Simulation summary

PET-OMat-S (machine-learned potential) gives Hg4S3Te (space group Pmn21) a bulk modulus of 44 GPa. DFT (PBEsol) gives the Cu_Ni defect (site 1 of 3) in CrNi7 (space group P-6m2) (sublattice concentration 1/21) a density of states within about 0.4 eV of the Fermi energy of 1.747 states/eV per atom, a spin polarization near the Fermi level of 16.71 % and a maximum local spin moment of 1.107 μB. In the lab, Li3SbNi2O6 (C2/m) shows an ordered moment of 1.62 μB (for Ni, low-temperature neutron powder diffraction). HSE06 hybrid DFT predicts that Li3SbNi2O6 (space group C2/m) has a maximum local spin moment of 1.725 μB. DFT (PBEsol) gives the Cu_Ir defect in MnIrPt2 (space group P4/mmm) (sublattice concentration 1/8) a density of states within about 0.4 eV of the Fermi energy of 0.869 states/eV per atom, a total spin magnetic moment of the cell of 0.064 μB and a maximum local spin moment of 3.453 μB. r²SCAN+D4 predicts that a sheet of SbS2 (space group C2/m) (1 monolayer) has a CBM depth below vacuum of 3.3 eV. PET-OMat-S (machine-learned potential) gives the neutral Hg_Cd defect (next to 2 S and 2 Te) in CdHgSTe (space group Pm) (24-atom host supercell, chemical potentials taken from the elemental phases) an E_form of 0.8 eV. DFT-LDA gives Pb4SnSe2Te3 (space group Imm2) (remark: doubtful: it includes the strain energy of another functional's geometry) a formation energy from the elements of -0.4 eV per atom. AM05 predicts that the Co2PtNi4 (010) surface (space group Imm2) (5.2 Å slab) has a magnetization M of 1.0 μB/atom. r²SCAN+SOC predicts that the La5PtZn4 (110) surface (space group P4/mmm) (10.5 Å slab) has an electron work function of 2.9 eV. HSE06 hybrid DFT gives the Ti_Sc defect in ScZrRuIn (space group P4mm) (sublattice concentration 1/8) a calculated highest occupied to lowest unoccupied eigenvalue gap of 0.000 eV. When undoped AgGaSe2 (chalcopyrite, I-42d) is measured, the band gap is 1.8 eV (298 K). HSE06 hybrid DFT predicts that the Fe_Ga defect in chalcopyrite AgGaSe2 (25% Fe substitution) (remark: doubtful) has a calculated largest eigenvalue gap in the neighborhood of the Fermi level of 1.331 eV and a calculated highest occupied to lowest unoccupied eigenvalue gap of 1.331 eV. HSE06 hybrid DFT gives the In4S3Se3 (100) surface (space group C2) (19.6 Å slab) a calculated bandgap of 1.1 eV. DFT (PBEsol) predicts that a neutral Sc vacancy (16-fold site) in Sc3Cu7Zn2 (space group C2/m) (36-atom cell) has a density of states within about 0.4 eV of the Fermi energy of 0.643 states/eV per atom. PET-MAD-S 1.6 (machine-learned potential) predicts that the (11-20) surface of V4AuAlC2 (space group P-6m2) (7.2 Å film) has a surface formation energy of 2.8 J m⁻². SevenNet-l3i5 (machine-learned potential) predicts that Zr3Mn3Ir3Si2Ge (space group Imm2) has a bulk modulus of 182 GPa. DFT (PBEsol) gives La2Pt2SiGe3 (space group Amm2) a mean atomic volume of 20 A^3/atom. HSE06 hybrid DFT gives the MgRuGa (110) surface (space group I4mm) (6.7 Å slab) a density of states within about 0.2 eV of the Fermi energy of 0.383 states/eV per atom. r2SCAN meta-GGA gives ScNiCu (space group I4mm) a mean atomic volume of 14 A^3/atom. PET-OMat-S+D3(BJ) (machine-learned potential) predicts that MgZnTe2 (space group Pna21) has a formation energy from the elements of -0.6 eV per atom. PBEsol+D3(BJ) gives LuAlH4F2 (space group I4/mmm) a formation energy from the elements of -1.4 eV per atom. HISS gives the TiAg2 (10-11) surface (space group P6/mmm) (6.7 Å slab) an electron work function of 4.3 eV. r²SCAN+rVV10 predicts that the neutral Li_P defect in LiCoPO4 (space group C2/c) (periodic cell with 42 atoms) has a total spin magnetic moment of the cell of 22 μB and a maximum local spin moment of 2.857 μB. HSE06 hybrid DFT gives the RuNi2Cu (11-20) surface (space group P-6m2) (7.7 Å slab) (remark: doubtful: it includes the strain energy of another functional's geometry) a surface formation energy of 2.4 J m⁻². optB86b-vdW predicts that the (110) surface of Ti2V2Mn (space group I4/mmm) (8.5 Å film) has an electron work function of 4.8 eV. DFT (PBEsol) predicts that the B_Si defect in Zn2GeSiP4 (space group I-4) (sublattice concentration 1/4) has a substitution energy E_sub of 1.2 eV. r2SCAN meta-GGA predicts that the Sc5MnCu4 (110) surface (space group P4/mmm) (9.0 Å slab) (remark: doubtful) has an electron work function of 3.4 eV. PET-MAD-S 1.6 (machine-learned potential) predicts that the Te_P defect in AgIn3P2Se2 (space group P-4m2) (sublattice concentration 1/8) has a substitution energy E_sub of 0.2 eV. r²SCAN+SOC gives the Y5PdAl4 (110) surface (space group P4/mmm) (7.5 Å slab) a density of states within about 0.2 eV of the Fermi energy of 0.973 states/eV per atom. r2SCAN meta-GGA gives the TaNbW6 (100) surface (space group Imm2) (7.9 Å slab) a surface formation energy of 4.0 J m⁻². DFT (PBEsol) gives the AgBi2F8 (110) surface (space group C2/m) (7.0 Å slab) a ⟨d_NN⟩ of 2.166 angstrom, a height difference between the highest and lowest nuclei in the film of 7.138 angstrom and a smallest interatomic separation of 2.073 angstrom. HSE06 hybrid DFT predicts that Al substituting for Ga (site 3 of 3) in InGa5Sb6 (space group P-4m2) (1 in 10) (remark: doubtful: it includes the strain energy of another functional's geometry) has a substitution energy E_sub of -0.1 eV. r2SCAN meta-GGA predicts that Cs5KS6 (space group Amm2) has a mean atomic volume of 39 A^3/atom.